| compound | space group | case | theory | result | expt. |
|---|---|---|---|---|---|
| Cs1 H2 K1 S2 | Pm | (100) biaxial strain, ε = +1% | PBEsol | lowest zone-centre optic mode frequency (negative when imaginary) 34.35 cm⁻¹; ε∞ (isotropic average) 2.966; orientationally averaged refractive index in the long-wavelength limit 1.722 | - |
| BaCa8P6 | R-3 | - | r2SCAN | εs 15.1 | - |
| Heusler MnIr₂Ga | - | - | HSE12 | DOS within ~0.2 eV of EF 0.233 states/eV per atom; spin polarization near the Fermi level 38.45 %; largest atomic spin magnetic moment 4.199 μ_B | - |
| defect chalcopyrite zinc aluminum selenide | - | - | r2SCAN | cell volume per atom 24.1 Å3/atom | volume = 23.58 Å³/atom (diffraction) |